First-principles data

[PET-OMat-S (machine-learned potential)] hexagonal ZnWN₂ (P6₃mc, No. 186): E_form = -0.35 eV/atom
[GAM] orthorhombic Co₄Ni (Immm, No. 71): net spin moment = 1.58 μ_B/atom
[EAM (force field)] tetragonal MoTa₂W₃ (P4/mmm, No. 123): lowest q = 0 optical phonon frequency ν_opt (minus sign if imaginary) = 82.57 cm-1
[GGA-PBEsol] trigonal HfZr₂SiC₄ (P3m1, No. 156), +1.5% biaxial strain in the (11-20) plane (remark: doubtful): average high-frequency dielectric constant = 15.45, long-wavelength index of refraction (isotropic average) = 3.930
[r²SCAN] trigonal Ta₂Si₃C₅ (P3m1, No. 156), -2.25% uniaxial strain along [0001], other dimensions held: DOS near EF (about ±0.2 eV) = 0.264 states/eV per atom, strain energy = 7.675 meV/atom, tension-positive uniaxial stress = -9.419 GPa
[r²SCAN] rhombohedral Cd₃HgS₂Se₂ (R3m, No. 160), +3% biaxial strain in the (10-10) plane: strain energy = 11.02 meV/atom, average in-plane stress (tensile positive) = 2.160 GPa
[TASK] Ga3AlP3Sb (Amm2): electron band mass = 0.16 m0
[PET-OMat-S (machine-learned potential)] triclinic Cs₃AuF₆ (P-1, No. 2), at 4 GPa: volume per atom = 20.9 A^3/atom
[r²SCAN] La2AuNi2 (Immm): DOS near EF (about ±0.2 eV) = 0.777 states/eV per atom, intraband plasma frequency ωp (isotropic average) = 3.630 eV, mean ρ0 × λ over crystal directions = 15.82 10⁻¹⁶ Ω m²
[HSE] cubic Hf₃TiRh₄As₄ (P-43m, No. 215): lowest q = 0 optical phonon frequency ν_opt (minus sign if imaginary) = 115.8 cm-1
[PET-OMat-S (machine-learned potential)] VIr2Ni2 (C2/m): Voigt–Reuss–Hill shear modulus = 116.1 GPa, polycrystalline Young's modulus (Hill) = 302.4 GPa, Poisson's ratio (Voigt–Reuss–Hill average) = 0.302, vL (polycrystal) = 5.338 km/s, polycrystalline transverse sound velocity = 2.842 km/s, elastic-constant Debye temperature TD = 404.5 K
[PET-OMat-S (machine-learned potential)] trigonal TaWSiC₃ (P3m1, No. 156): bulk elastic modulus = 208 GPa
[HSE] tetragonal MgScRh (I4mm, No. 107): elastic stiffness coefficient c44 = 61.87 GPa, Poisson's ratio (Voigt–Reuss–Hill average) = 0.245, vL (polycrystal) = 5.220 km/s, polycrystalline transverse sound velocity = 3.033 km/s, elastic-constant Debye temperature TD = 379.8 K
[GGA-PBEsol] orthorhombic Cd₂SnO₄ (Pbam, No. 55): volume per atom = 12.6 A^3/atom; vs expt.: volume 12.51 Å³/atom (diffraction)
[GGA-PBEsol] hexagonal CaRh₃SiGe (P-6m2, No. 187): E_form = -0.83 eV/atom
[PET-OMat-S (machine-learned potential)] monoclinic CaCdVO₄ (Cm, No. 8) (remark: without LO-TO splitting): maximum zone-center phonon frequency (no LO-TO splitting) = 669 cm-1
[r²SCAN] 8H-ZnS, +1.6% biaxial strain in the (11-20) plane, other dimensions held: lowest q = 0 optical phonon frequency ν_opt (minus sign if imaginary) = 34.03 cm-1, average high-frequency dielectric constant = 5.422, long-wavelength index of refraction (isotropic average) = 2.329; vs expt.: unstrained ZnS (phase not stated): electronic permittivity 5.07 (300 K), refractive index 2.37 (bulk value)
[PET-OMat-S (machine-learned potential)] orthorhombic TaNbP₂ (Pmm2, No. 25), -1.5% biaxial strain in the (010) plane: strain energy = 6.993 meV/atom, average in-plane stress (tensile positive) = -4.697 GPa
[GGA-PBEsol] rhombohedral CdZn₃Se₄ (R3m, No. 160), +2.4% biaxial strain in the (11-20) plane: strain energy = 9.133 meV/atom, average in-plane stress (tensile positive) = 2.538 GPa
[r²SCAN] tetragonal CaCuGe (P4/nmm, No. 129) (remark: without LO-TO splitting): maximum zone-center phonon frequency (no LO-TO splitting) = 218 cm-1
[SCAN] cubic YScCu₂ (Fm-3m, No. 225): DOS near EF (about ±0.2 eV) = 0.580 states/eV per atom, mean magnitude of the group velocity on the Fermi surface = 5.039 10⁵ m/s
[PET-MAD-S 1.6 (machine-learned potential)] trigonal Zn₄SSeTe₂ (P3m1, No. 156): volume per atom = 24.8 A^3/atom
[PET-OMat-S (machine-learned potential)] Rh10ZnCd (I4/mmm): volume per atom = 14.5 A^3/atom
[HISS] ZrRhCoAl (F-43m) (remark: not the ground state): volume per atom = 15.1 A^3/atom
[GGA-PBEsol] antiperovskite Mn₄N, +1.5% uniaxial strain along [001], other dimensions held (remark: doubtful): net spin moment = 0.31 μ_B/atom; vs expt.: unstrained Mn4N (Pm-3m): saturation moment per atom 0.22 μB
[r²SCAN] monoclinic Cd₂Si₂PSb₃ (C2, No. 5): electron band mass = 0.09 m0
[r²SCAN] HfSn3Zr4O2 (Fmmm): volume per atom = 19.6 A^3/atom
[GGA-PBEsol] α-Ga₂O₃ (R-3c, No. 167), -3.6% biaxial strain in the (10-10) plane, other dimensions held: lowest q = 0 optical phonon frequency ν_opt (minus sign if imaginary) = 171.3 cm-1, average high-frequency dielectric constant = 4.210, long-wavelength index of refraction (isotropic average) = 2.052; vs expt.: Ga2O3 (R-3c): refractive index 2.01 (film, 269 nm, at 633 nm, spectroscopic ellipsometry); unstrained Ga2O3 (α, corundum, R-3c): electronic permittivity 3.69
[GGA-PBEsol] orthorhombic BiGaO₃ (Pcca, No. 54), +1.5% biaxial strain in the (010) plane: lowest q = 0 optical phonon frequency ν_opt (minus sign if imaginary) = 16.90 cm-1, average high-frequency dielectric constant = 5.280, long-wavelength index of refraction (isotropic average) = 2.298
[PET-OMat-S (machine-learned potential)] orthorhombic Pt₃Pd₃Ag₃AlIn₂ (Cmm2, No. 35) (remark: without LO-TO splitting): maximum zone-center phonon frequency (no LO-TO splitting) = 268 cm-1
[GGA-PBEsol] orthorhombic Sr₂MgSb₂ (Cmc2₁, No. 36): polycrystalline transverse sound velocity = 2.101 km/s, elastic-constant Debye temperature TD = 216.5 K
[HSE] tetragonal RuCuZn (P4/nmm, No. 129), on the lattice of RuCuAl (remark: without LO-TO splitting): maximum zone-center phonon frequency (no LO-TO splitting) = 300 cm-1